Computed values

* PbTiO3 (R3m): r2SCANh calculated smallest direct band-gap energy Eg,dir 3.46 eV, calculated Eg^SOC 3.30 eV, theoretical density 8.09 g/cm3 [experimental value: PbTiO3 (macedonite, tetragonal perovskite, P4mm): density 7.82 g/cm³]
* Ga₂Se₅ (No. 5): r2SCAN+rVV10 calculated smallest direct band-gap energy Eg,dir 1.88 eV
* Sn₄Se₃S (No. 166): r2SCAN+rVV10 calculated smallest direct band-gap energy Eg,dir 0.30 eV [experimental value: Sn4Se3S (alloy, Pnma): band gap 0.94 eV (300 K)]
* Cs₅Tl₃Ni₈Cr₁₂O₄₈ (No. 146): r2SCAN+U calculated smallest direct band-gap energy Eg,dir 2.81 eV